ScNi₂Ge₃ (space group I4/mmm) by DFT-r2SCAN → Sc 3d orbital occupancy per atom 1.8, EF-referenced center of mass of the occupied Sc 3d partial DOS -2.09 eV, Ni 3d orbital occupancy per atom 8.9, EF-referenced center of mass of the occupied Ni 3d partial DOS -2.38 eV, Ge 4s orbital occupancy per atom 1.4, EF-referenced center of mass of the occupied Ge 4s partial DOS -9.20 eV
Sr₂Cr₃O₈ (space group P1̄) by r2SCAN+U → second-order elastic constant C45 -3.0 GPa, second-order elastic constant C46 -17.6 GPa, second-order elastic constant C56 -1.1 GPa
CaAg₂SnSe₄ (space group Imma) by DFT-r2SCAN → Ag 4d orbital occupancy per atom 9.8, EF-referenced center of mass of the occupied Ag 4d partial DOS -3.42 eV, Sn 5s orbital occupancy per atom 1.4, EF-referenced center of mass of the occupied Sn 5s partial DOS -7.15 eV, Sn 5p orbital occupancy per atom 2.0, Se 4p orbital occupancy per atom 4.8
SrMg3Ni (space group Pm-3m) by DFT-r2SCAN → perceptual lightness L* 82, CIELAB a* -1, b* -3, CIELAB chroma C* 3
CaAg3Zn (space group I4mm) by DFT-r2SCAN → reflectance (λ = 450 nm) 77 %, reflectance (λ = 550 nm) 80 %, reflectance (λ = 633 nm) 80 %, reflectance (λ = 650 nm) 80 %
CuInTeS (space group I2₁2₁2₁) by r2SCAN+rVV10 → VBM-referenced center of mass of the occupied Te 5s partial DOS -11.61 eV, Te 5p orbital occupancy per atom 4.5, VBM-referenced center of mass of the occupied Te 5p partial DOS -3.18 eV, S 3p orbital occupancy per atom 4.7, VBM-referenced center of mass of the occupied S 3p partial DOS -4.16 eV
LaMnFeO₅ (space group Pbam) by r2SCAN+U → b-axis hole effective mass 0.52 m₀, hole effective mass along the c axis 2.2 m₀, mh* along a 4.3 m₀
CaAg₅Zn₇ (space group Imm2) by DFT-r2SCAN → interband imaginary permittivity ε″ at 0.5 eV 197, interband imaginary permittivity ε″ at 0.75 eV 86, interband imaginary permittivity ε″ at 1 eV 44, interband imaginary permittivity ε″ at 1.25 eV 26, interband imaginary permittivity ε″ at 1.5 eV 16, interband imaginary permittivity ε″ at 2 eV 7.6
KNaMoF₆ (space group P3̄1c) by r2SCAN+U → E_f -2.94 eV atom⁻¹
LiSrRhH6 (space group F-43m) by DFT-r2SCAN → cell volume per atom 10.8 Å3/atom
Ba₂Ac₂Te₅ (space group Cmce) by r2SCAN+rVV10 → calculated bandgap 1.43 eV
Sb4Se3S3 (space group P21/m) by DFT-HSE06 → calculated bandgap 1.53 eV [experiment: Sb4Se3S3 (alloy, Pnma): band gap 1.33 eV (nanostructure, optical absorption)]